the reaction SiH2Cl* → SiHCl* + H* on Si-terminated MnP-type RhSi(011) (axes b < a < c)
functional: rev-vdW-DF2
remark: this method missed its lab check
activation barrier from the adsorbed reactant: 0.40 eV

α-cristobalite SiO₂(101) slab with single (Q3) silanols at a coverage of 4.9 nm⁻², N atom (in a molecule with no bond to the surface; bonded to H and 2 Si; accepting an H bond from O) of intact adsorbed SiMe3(NHSiMe3), adsorption density 0.61 nm⁻²
functional: PBEsol ΔSCF on r2SCAN+rVV10 geometries
remark: not checked against measurements
core-level N 1s binding-energy shift (relative to N bonded to H and 2 Si in gaseous SiMe3(NHSiMe3)): 0.45 eV

Al(CH₃CH(CH₂)CH₃)3(ads) on RuAl(100) (Al termination)
functional: rev-vdW-DF2
shortest bond from adsorbate Al to surface Al: 2.64 Å
shortest bond from adsorbate Al to surface Ru: 2.69 Å
shortest bond from adsorbate C to surface Al: 2.19 Å
longest Al-C bond length within the adsorbate: 2.33 Å
longest C-C bond length within the adsorbate: 1.55 Å

amorphous TiO₂ network, reaction Ti-O + H2O → Ti-OH + H-O of one molecule with one Ti-O bond, breaking one 1.88 Å bond, chosen for its low saddle-point energy, between an attacked Ti with 5 O ligands and a leaving O linking 3 Ti at 101° and 127° to the bond
functional: rev-vdW-DF2 on r2SCAN+rVV10 geometries
remark: barely checked against measurements; a learned potential made the glass; other bonds change too; probably about 0.2 eV too low, to judge by coupled cluster on molecules; the search is unsure in glasses with a metal; the attacked bond doesn't fully break
transition-state energy (relative to the free gas and the empty glass): -0.11 eV
activation barrier (from the molecule's lowest state beside the bond): 0.69 eV

EtOH adsorbed on hydroxylated monoclinic HfO2(001), with 7.6 bridging OH per nm², undissociated, 0.95 molecules/nm²
functional: ωB97M-V//r2SCAN+rVV10
remark: not checked against measurements
adsorption energy (negative if bound): -1.23 eV

4-atom Ta cluster on the Ru(0001) surface, most stable isomer not lying flat on the surface
functional: r2SCAN+rVV10
shortest Ta-Ta distance within the cluster: 2.55 Å
shortest distance to a surface Ru atom: 2.52 Å
net Bader charge on the cluster: 2.11 e
net Hirshfeld spin moment on the cluster: 1.1 μB
adhesion energy against the free cluster frozen in this shape (positive if bound): 15.70 eV

amorphous In-Ga-Zn-O (In:Ga:Zn = 5:1:3), In atom (bonded to 5 O at 2.05 to 2.27 Å), defect-free quenched configuration #1
functional: HSE06 on r2SCAN geometries
remark: such values missed their lab check, which had only other elements; a learned potential made the glass
quadrupole coupling C_Q of ¹¹⁵In: -350 MHz

As dangling bond, one As, one Ga and one In backbond, near the Al₂O₃/In₀.₅Ga₀.₅As(001) interface with As-terminated In₀.₅Ga₀.₅As, 1.4 Å into the In0.5Ga0.5As from interface 2, the lower As-terminated (001) face of In0.5Ga0.5As against Al2O3, total charge 0, reaction: among the atoms of As• + H2O, a step that breaks O-H and forms As-H
functional: HSE06
remark: one path at one site in one model; not checked against measurements
energy of the final state relative to the neutral dangling bond alone and H2O in the gas: -0.79 eV

amorphous In-Ga-Zn-O (In:Ga:Zn = 1:4:1), O atom (bonded to 2 In and 1 Ga; 2.94 Å from the defect) at interstitial H (charge -1; as H on metal; nearest metals In at 1.9 Å, In at 2.0 Å, Zn at 2.8 Å, In at 2.9 Å and Ga at 3.2 Å)
functional: r2SCAN
remark: not checked against measurements; a learned potential made the glass; usually not the lowest form at this charge; without the cell's charged background, about 0.2 eV higher per unit of positive charge; with the core hole its sign may differ
initial-state O 1s binding-energy shift (relative to its element's mean in the defect-free film): -0.71 eV
initial-state O 1s binding-energy shift (relative to the same atom without the defect): -0.38 eV

gaseous Fe(C4H6)(CO)3⁺, doublet, cation of: (butadiene)tricarbonyliron
functional: ωB97X-D3(BJ)
zero-point energy: 3.128 eV

a-InGaZnO₄ cooled at a rate of 270 × 10¹² K/s, O atom (bonded to 1 In, 1 Ga and 1 Zn; 2.78 Å from the defect) at interstitial H (charge -1; as H on metal; nearest metals Ga at 1.7 Å, Ga at 1.8 Å, Ga at 2.5 Å, In at 2.8 Å and Ga at 3.2 Å)
functional: LAK on r2SCAN geometries
remark: such values missed their lab check; a learned potential made the glass; usually not the lowest form at this charge; includes a lasting rearrangement of the glass
quadrupole coupling C_Q of ¹⁷O: 3.86 MHz

cubic MgCuSn in F4̄3m, #216, r2SCAN-optimized geometry
functional: LAK + Boltzmann transport with a constant mean free path
remark: not checked against measurements
transverse orbital magnetoresistance Δρ/ρ (averaged over three axes, with field times mean free path at 100 T nm): 0.77 %
transverse orbital magnetoresistance Δρ/ρ (averaged over three axes, with field times mean free path at 1000 T nm): 22 %
longitudinal orbital magnetoresistance Δρ/ρ (averaged over three axes, with field times mean free path at 100 T nm): 0.79 %
longitudinal orbital magnetoresistance Δρ/ρ (averaged over three axes, with field times mean free path at 1000 T nm): 18 %

Si(111) surface with each topmost Si atom bonded to one H atom, etch step (*Si)Si(OH)3 + H2O(g) + H2O(g) → *SiH + H2O(g) + Si(OH)4(g) (H2O breaking the last Si-Si back bond, with a second H2O as the proton's relay; once the site has reacted with 2 H2O), 1.15 nm² supercell
functional: r2SCAN+rVV10
remark: may include the relief of strain in an etched pit
zero-point correction to the reaction energy (from the separated reactants to the separated products): 0.00 eV

alpha-CaF₂, Cᵢ center
functional: HSE06
distance from the C atom to its nearest neighbour, F (charge +2): 1.42 Å
distance from the C atom to its nearest neighbour, F (charge +1): 1.47 Å
distance from the C atom to its nearest neighbour, F (charge 0): 1.39 Å
distance from the C atom to its nearest neighbour, F (charge -1): 1.53 Å
distance from the C atom to its nearest neighbour, Ca (charge -2): 2.26 Å
distance from the C atom to its nearest neighbour, Ca (charge -3): 2.14 Å

reaction Al(CH3CH(CH2)CH3)(Me-amd)* → Al(CH3CH(CH2)CH3)* + Me-amd* on Al-terminated θ-CuAl2(001), Me-amd: N,N'-dimethylacetamidinate
functional: r2SCAN+rVV10//rev-vdW-DF2
remark: the same calculation in rev-vdW-DF2 missed its lab check; the saddle has no imaginary mode on a rigid slab; DFT didn't follow the whole path
activation barrier from the adsorbed reactant: 1.10 eV

rock salt LaS, r2SCAN-optimized geometry
functional: HSE06
remark: without dispersion, so weakly bound layers or chains may lie too far apart
product ρλ of resistivity and mean free path (constant mean free path): 11.3 ×10⁻¹⁶ Ω m²

α-YC₂
functional: RPBE
lattice constant a: 3.7168 Å
lattice constant c: 6.2232 Å
expt.: a = 3.664, c = 6.169 Å (diffraction)

hydroxylated α-Al₂O₃(0001) with 15.3 bridging OH/nm², reaction O-SiMe3* + NH3 → O-H* + SiMe3(NH2) (inhibitor's displacement; following O-H* + SiMe3(NMe2) → O-SiMe3* + HNMe2; the grafted Si is bonded to one O of the surface), surface cell area 1.37 nm²
functional: rev-vdW-DF2//r2SCAN+rVV10
remark: not checked against measurements
adsorption energy before reaction (negative if bound): -0.47 eV
reaction energy (from the separated reactants to the separated products): 0.51 eV
reaction energy (from the separated reactants to the adsorbed products, before desorption): -0.20 eV
desorption energy of the gaseous product: 0.71 eV

CCCCHO* + O* → CCCCO* + OH* on Mo(110)
functional: harmonic transition-state theory on RPBE//rev-vdW-DF2
log10 of the forward rate constant in s⁻¹ (200 °C, per site at unit coverages): -8.0
log10 of the forward rate constant in s⁻¹ (300 °C, per site at unit coverages): -4.3
log10 of the forward rate constant in s⁻¹ (400 °C, per site at unit coverages): -1.6
log10 of the backward rate constant in s⁻¹ (300 °C, per site at unit coverages): 6.7

WSi2 in I4/mmm, C11b structure, in tension along [001], other stresses relaxed
functional: r2SCAN
transverse strain (perpendicular to the load and to [100], at 1% tensile strain): -0.2 %
transverse strain (perpendicular to the load and to [100], at 2.5% tensile strain): -0.4 %
transverse strain (perpendicular to the load and to [100], at 5% tensile strain): -0.8 %
transverse strain (perpendicular to the load and to [100], at 7.5% tensile strain): -1.2 %

N on O's site in amorphous In-Ga-Zn oxide (In:Ga:Zn = 10:1:1), at an O site originally bonded to Zn at 2.03 Å, In at 2.13 Å, In at 2.16 Å, In at 2.37 Å, Fermi level at the conduction band minimum, against ½N2 and ½O2
functional: HISS
remark: a learned potential made the glass; not checked against measurements, and a related check on crystals missed; one site in one model
formation energy (charge -1): 3.71 eV

CH₃I* → CH₃* + I* on the Si-terminated TaSi₂(101̄2) surface
functional: r2SCAN+rVV10//rev-vdW-DF2
remark: the same calculation in rev-vdW-DF2 missed its lab check
activation barrier from the adsorbed reactant: 0.72 eV
energy of the transition state relative to the gas-phase reactant: 0.07 eV

the aqueous cleavage of the Si-O bond of Si(OSiH3)(CH3)2-OSiH3 (a cluster model of a low-k organosilicate) by HF, 3 further explicit waters, etchant at 1 mol/L, associative path
functional: ωB97M-V/SMD//B3LYP-D4
remark: this method missed its lab check; the change with temperature is unreliable
Gibbs energy barrier at 80 °C (largest rise from the reactants or any minimum reached first): 101.0 kJ/mol
log10 of the Eyring rate per bond in s⁻¹ (80 °C, 1 mol/L of etchant): -2.1

B-Ta₂O₅, Er(Ta) center
functional: r2SCAN with HSE06 band edges
remark: a further charge may be stable
highest stable charge: 0.00 e
lowest stable charge: -2 e

gas-phase dissociative ionization e⁻ + SeH(vinyl) → SeH⁺ + C2H3 + 2 e⁻
functional: PBE0-D3(BJ)//ωB97X-D3(BJ)
remark: not checked against measurements
thermochemical threshold energy at 0 K: 12.88 eV

adatom of Ti on the S face of free-standing Janus 2H-WSSe monolayer
functional: r2SCAN+rVV10
remark: not checked against measurements
formation energy when neutral (from hcp Ti): 2.15 eV

reaction [In(H₂O)₆]³⁺ + C₄H₁₃N₃ ⇌ [In(C₄H₁₃N₃)(H₂O)₃]³⁺ + 3 H₂O in aqueous solution, ligand, in any protonation state: diethylenetriamine
functional: PBE0-D3(BJ)/SMD//B3LYP-D4 with 12 explicit outer waters
remark: the same calculation in ωB97M-V/SMD missed its lab check; the method's mean absolute error on like measurements is 2.2 log units
log10 of the binding constant at 25 °C: 16.8

gas-phase dissociative ionization e⁻ + InMe3(C2H4) → InMe3 + C2H4⁺ + 2 e⁻
functional: r2SCAN-D4//ωB97X-D3(BJ)
remark: not checked against measurements
thermochemical threshold energy at 0 K: 10.46 eV

amorphous In-Ga-Zn-O (In:Ga:Zn = 3:1:1), O atom (neighbours Ga at 1.88 Å (which has 5 O), Ga at 2.06 Å (5 O), Zn at 2.16 Å (5 O), In at 2.16 Å (5 O); 3.84 Å from the defect) at interstitial H (charge -1; as H on metal; nearest metals In at 1.8 Å, In at 2.2 Å, Ga at 2.9 Å, In at 3.0 Å and Zn at 3.7 Å)
functional: HSE06 on r2SCAN geometries
remark: such values missed their lab check; a learned potential made the glass; usually not the lowest form at this charge; includes a lasting rearrangement of the glass
quadrupole coupling C_Q of ¹⁷O: 2.67 MHz
field-gradient asymmetry η: 0.85

a regular Hf atom (as a self-trapping site) near the interface of amorphous HfO2 on amorphous SiO2, 1.7 Å into the amorphous HfO2 from interface 1, at a site bonded to 6 O
functional: HSE06
remark: one site in one model
net spin moment (charge state -2): 0.00 μB

amorphous In-Ga-Zn oxide (In:Ga:Zn = 1:3:6), Zn atom (neighbours O at 1.85, 1.88 and 1.91 Å; nearest metal Zn at 3.04 Å; 2.62 Å from the defect) at an O vacancy (charge +2; the missing O was bonded to 1 Ga and 3 Zn; nearest metals Ga at 2.1 Å, Zn at 2.4 Å, Zn at 2.4 Å, Zn at 2.6 Å and Zn at 2.9 Å)
functional: LAK on r2SCAN geometries
remark: such values missed their lab check; a learned potential made the glass; includes a lasting rearrangement of the glass
quadrupole coupling C_Q of ⁶⁷Zn: 59.6 MHz
field-gradient asymmetry η: 0.09

reaction cyclo[C(CH3)CH2CH2CHCH]* → MeCpH* + H* on Pt(111), MeCpH: 1-methylcyclopentadiene
functional: rev-vdW-DF2
remark: not checked against measurements
reaction energy (each species adsorbed separately): -0.27 eV